Simulation summary

[r2SCAN+D3(BJ)] 4Hb-TaS2: volume = 19.1 Å³ per atom [lab value: TaS2 (Fmm2): volume = 35.06 Å³/atom (diffraction)]
[PBEsol] scheelite-type MoCaO4, +1% [001] uniaxial strain: volume = 12.8 Å³ per atom [lab value: unstrained MoCaO4 (I41/a): volume = 12.99 Å³/atom (298 K, diffraction)]
[mBEEF] SnPdF6 [R-3], +1.5% isotropic strain within the (0001) plane: volume = 16.0 Å³ per atom
[vdW-DF-C09] LuHBr2 [P6_3/mmc]: volume = 20.2 Å³ per atom
[r2SCAN+D3(BJ)] HfGe3O8 [P2/m]: volume = 10.0 Å³ per atom
[PBEsol] BeHgZn3S3Te2 [Cm]: volume = 22.3 Å³ per atom
[r2SCAN] TiZrSi4 [C2/m]: volume = 15.3 Å³ per atom
[r2SCAN+rVV10] FePt2Ni [P4/mmm]: volume = 13.4 Å³ per atom
[r2SCAN] Cd4Zn3S6Se [R3m], -1% biaxial strain in the (0001) plane: volume = 23.0 Å³ per atom
[r2SCAN] PtMo2Ta [Ama2]: volume = 16.1 Å³ per atom
[LDA] SnTa [P2_13]: volume = 19.1 Å³ per atom
[PET-MAD-S 1.6 (machine-learned potential)] Ga3InN4 [P3m1]: volume = 12.4 Å³ per atom
[HSE06] NaPd2 [Fd-3m]: volume = 18.0 Å³ per atom
[PET-OMat-S (machine-learned potential)] ZrNi2As2 [P-3m1]: volume = 16.3 Å³ per atom
[r2SCAN+SOC] GaTi6Si [P-6m2]: volume = 15.8 Å³ per atom
[PBEsol] In2ZnGeN4 [I-42m]: volume = 13.3 Å³ per atom
[MACE-MPA-0 (machine-learned potential)] Gd2O2Se [P-3m1]: volume = 18.2 Å³ per atom [lab value: volume = 17.81 Å³/atom (diffraction)]
[mBEEF] diamond cubic Sn, +1% isotropic strain within the (110) plane: volume = 35.7 Å³ per atom [lab value: unstrained Sn (Fd-3m): volume = 34.19 Å³/atom (diffraction)]
[PET-OMat-S (machine-learned potential)] ZnMgTe2 [P-4m2], +1% isotropic strain within the (100) plane: volume = 32.5 Å³ per atom
[GFN1-xTB (tight binding)] In5Al2P4As3 [R3m], +1.6% biaxial strain in the (0001) plane: volume = 25.5 Å³ per atom
[mBEEF] AlBP2 [R3m]: volume = 15.9 Å³ per atom
[r2SCAN+D3(BJ)] AlScN2 [P4/nmm]: volume = 9.9 Å³ per atom
[EAM (force field)] Mo3Ni [Cmmm] (remark: doubtful: it relaxed to a cell whose proportions differ from the given one's by over 8%): volume = 14.9 Å³ per atom
[PET-MAD-S 1.6 (machine-learned potential)] Au3Rb2KCs3Cl3 [Cm]: volume = 40.6 Å³ per atom